DFT results

crystal	symmetry	system	functional	remark	result	observed
Ti2Ni3	Cmcm	+1% uniaxial strain along [100]	DFT (PBEsol)	-	volume 12.5 Å³ per atom	-
Heusler Co₂MnSi	-	-1% biaxial strain in the (111) plane	DFT (r2SCAN)	-	volume 10.7 Å³ per atom	unstrained Co2MnSi (Fm-3m): volume = 11.09 Å³/atom (diffraction)
In4Ga2AlP7	R3m	-0.5% uniaxial strain along [1-100]	hybrid DFT (HSE06)	-	calculated band gap 1.58 eV	-
Zn₂Pb₄Se₅Te	P3m1, No. 156	-	BEEF-vdW	-	formation energy -0.46 eV per atom	-
MgCd4S4Te	I-4m2	-	MS2	doubtful: it includes the strain energy of another functional's geometry	formation energy -0.74 eV per atom	-
intermetallic WNi₈	I4/mmm, No. 139	-	DFT-LDA	-	density of states within about 0.2 eV of the Fermi level 1.144 states/eV per atom	-
HfWV2Si4	Pmm2	-	MS-B86bl	-	density of states within about 0.2 eV of the Fermi level 0.590 states/eV per atom	-
C18H12AgS12	P-1	-	LAK	doubtful: it includes the strain energy of another functional's geometry	formation energy 0.00 eV per atom	-
intermetallic TiNi₂Pd₂Cu₃	P4mm, No. 99	-	r²SCAN-L	-	density of states within about 0.2 eV of the Fermi level 0.300 states/eV per atom	-
tin bismuth telluride (SnBiTe₃)	R3̄, No. 148	-	r²SCAN+D3(BJ)	-	formation energy -0.21 eV per atom	-
potassium lithium cadmium sulfide (KLiCdS₂)	C2/m, No. 12	-	hybrid DFT (HSE06)	-	volume 25.0 Å³ per atom	-
intermetallic Ru₂PtCu₄Al₃	P3m1, No. 156	-	BEEF-vdW	-	volume 15.4 Å³ per atom	-
ordered VSe₀.₂₅Te₁.₇₅	P3m1, No. 156	-	vdW-DF2	-	magnetic moment 0.35 μB per atom	-
MnCrSc₂CSi₂	Cm, No. 8	Cm order with 33% unlike pairs	MACE-MPA-0 (machine-learned potential)	-	transverse speed of sound in a polycrystal 3.920 km/s; elastic Debye temperature 536.0 K	-
CdGdAsO	P4/nmm, No. 129	on the lattice of GdZnAsO	DFT (r2SCAN)	-	magnetic moment 1.75 μB per atom	-
intermetallic Co₃Al₂	R3̄m, No. 166	+0.8% uniaxial strain along [0001]	EAM (force field)	-	energy relative to the unstrained cell 0.297 meV/atom; uniaxial stress, positive in tension 0.842 GPa	-